Computed values

Formula & Space group & System & observed & Theory & Remark & Result \\
\hline
Cs2HfF6 & P-3m1 & - & a = 6.39, c = 5 Å (hexagonal, powder, X-ray diffraction card) & RPBE & - & lattice constant a 6.713 Å; length of lattice vector c 5.485 Å \\
hcp Hf & P63/mmc & - & C33 = 196.9 GPa (single crystal, 298 K), C44 = 55.7 GPa (hexagonal, single crystal, 293 K), C66 = 57.2 GPa (hcp, single crystal, 73 K, contains 4.1 mass% Zr) & revPBE & - & C$_{33}$ 189 GPa; C$_{44}$ 54.1 GPa; C$_{66}$ 55.0 GPa \\
Ga$_{3}$O$_{14}$Si$_{2}$Sr$_{3}$Ta & P321 & - & - & PBE & - & formation energy from the elements -2.7 eV atom⁻¹ \\
nine-layer rhombohedral BaO$_{3}$Ru & - & - & - & r2SCAN & - & formation energy from the elements -2.0 eV atom⁻¹ \\
half-Heusler HfPdSn & - & - & a = 6.299 Å (diffraction) & r²SCAN0 & - & lattice constant a 6.296 Å \\
Y2Mo4O15 & P21/c & - & - & SCAN & - & calculated lowest direct bandgap 3.80 eV \\
cubic Laves phase Co$_{2}$Hf & - & - & volume = 13.68 Å³/atom (diffraction) & AM05 & - & mean atomic volume 13 Å^3/atom \\
rock-salt SSm & - & explicit 4f valence electrons & volume = 23.15 Å³/atom (diffraction) & HSEsol & - & mean atomic volume 26 Å^3/atom \\
CdI2-type Cl$_{2}$Ti & - & - & - & r2SCAN & it relaxed far from the starting structure & calculated lowest direct bandgap 1.07 eV \\
demicheleite-(I) (BiIS) & - & at the r2SCAN+rVV10 geometry & smallest direct gap = 1.63 eV (room-temperature photoluminescence peak) & HSE06 with spin-orbit coupling & - & calculated lowest direct bandgap 1.70 eV \\
KZn4(BO3)3 & P2/c & - & - & HSE06+D3 & - & calculated lowest direct bandgap 4.80 eV \\
ferroelectric NNaO$_{2}$ & - & - & formation enthalpy = -359.4 kJ/mol (298 K) & BEEF-vdW & - & formation energy from the elements -0.9 eV atom⁻¹ \\
VMoO5 & P4/n & - & volume = 13.30 Å³/atom (diffraction) & BEEF-vdW & - & mean atomic volume 15 Å^3/atom \\
L21 GeRu$_{2}$V & - & - & - & r²SCAN0 & in its own antiferromagnetic order & magnetic moment per atom 0.0 μ_B/atom \\
L21 GeRu$_{2}$Ti & - & - & - & r2SCAN & - & calculated band gap 0.1 eV \\
rock-salt AgCl & Fm-3m & - & bulk modulus = 44.2 GPa (single crystal, 298 K, from single-crystal elastic constants) & RPBE & - & B$_{0}$ 30 GPa \\